Within r²SCAN, Pb2ZrTiO6 in I4mm is found to have a formation enthalpy of -2.61 eV per atom.

carbon dioxide-I was studied in r2SCAN+rVV10, where its volume per atom equals 13.5 Å³/atom. Experimentally, CO2 (Pa-3) has a volume of 14.82 Å³/atom (150 K, diffraction).

TiMnSi2 in Pbam was studied in r²SCAN, where its shear modulus of elasticity equals 122 GPa and its E equals 290 GPa.

monoclinic MoNb2O7 in C2/c was studied in HSE06+D3, where its volume per atom equals 11.5 Å³/atom.

LaFe5P3 in Cmcm was studied in PBEsol, where its formation enthalpy equals -0.77 eV per atom.

monoclinic MoTaO5 in C2/c was studied in G0W0@HSE06, where its minimum direct quasiparticle gap within a single spin channel (G_0W_0, HSE06 starting point) equals 1.82 eV, its splitting between majority- and minority-spin conduction band edges in HSE06-based G0W0 equals 0.29 eV, its bandgap from single-shot GW on top of HSE06 equals 1.76 eV and its valence band edge spin splitting (HSE06+G0W0) equals 1.35 eV.

The (1 1 1) face of orthorhombic WSi2B2 in Aea2 was studied in r²SCAN (remark: may be polar), where its surface energy σ equals 2.08 J m⁻².

Within r2SCAN+U, cubic Sc2MnO4 in Fd-3m is found to have a shear modulus of elasticity of 68 GPa and an E of 179 GPa.

trigonal Nb4LiNaK2O8 in P3m1 was studied in r2SCAN+rVV10, where its magnetic moment per atom equals 0.00 μB per atom.

triclinic TiGeMoS4 in P1 was studied in r2SCAN+rVV10, where its formation enthalpy equals -1.00 eV per atom.

Within r2SCAN+rVV10, trigonal TiAgIO6 in P312 is found to have a shear modulus of elasticity of 28 GPa and an E of 76 GPa.

Within r2SCAN+rVV10, tetragonal Cu2As in P4/nmm (no spin) is found to have a volume per atom of 13.8 Å³/atom. Experimentally, Cu2As (P4/nmm) has a volume of 14.21 Å³/atom (diffraction).

Within r²SCAN, orthorhombic ZnRhW2 in Pmma is found to have a ρ of 15.05 g/cm³, a decomposition energy (negative if stable) of 60 meV atom⁻¹, a cohesion energy of 5.89 eV per atom and a Fermi-level density of states of 0.44 per eV per atom.

Within r2SCANh, monoclinic Mo4Li3O5N3 in Cm is found to have a ρ of 5.78 g/cm³ and a decomposition energy (negative if stable) of 212 meV atom⁻¹.

trigonal Bi4RhCo3 in P-3m1 was studied in r2SCAN+rVV10, where its site magnetic moment (max.) equals 1.64 μB, its saturation magnetisation μ_0M_s equals 0.34 T, its absolute spin polarisation at the Fermi level equals 8 % and its energetic preference for ferromagnetism over the lowest-lying alternative ordering equals 19 meV per magnetic atom.

Within r²SCAN, the (10-10) face of 4H-germanium is found to have a vacuum work function of 4.70 eV. As measured, Ge (Fd-3m) has a work function of 4.76 eV.

tetragonal Rh2Y3Sb3 in I4/mmm was studied in r²SCAN, where its site magnetic moment (max.) equals 0.55 μB, its saturation magnetisation μ_0M_s equals 0.00 T, its absolute spin polarisation at the Fermi level equals 0.00 % and its energetic preference for ferromagnetism over the lowest-lying alternative ordering equals -9 meV per magnetic atom.

tetragonal MoGe3P5 in P4/nmm was studied in r2SCAN+rVV10, where its formation enthalpy equals 0.09 eV per atom.

monoclinic WMg2Se4 in P2_1/c was studied in r2SCAN+rVV10, where its ρ equals 5.74 g/cm³, its decomposition energy (negative if stable) equals 87 meV atom⁻¹ and its cohesion energy equals 4.28 eV per atom.

tetragonal Ag2TlAsS4 in I-42m was studied in r²SCAN, where its volume per atom equals 23.8 Å³/atom.

Within r²SCAN, tetragonal ZnRu2Ba2Sb4 in P-4m2 is found to have a ρ of 7.09 g/cm³, a cohesion energy of 3.72 eV per atom and a Fermi-level density of states of 0.387 per eV per atom.

hexagonal Rh2MnO5H in P6_3/mmc was studied in r²SCAN, where its volume per atom equals 9.8 Å³/atom.

Within r2SCAN+rVV10, triclinic GaCdAsO in P1 (no spin) is found to have a volume per atom of 18.3 Å³/atom.

Within r²SCAN, Nb9PdAs7 in P-6 is found to have a shear modulus of elasticity of 87 GPa and an E of 226 GPa.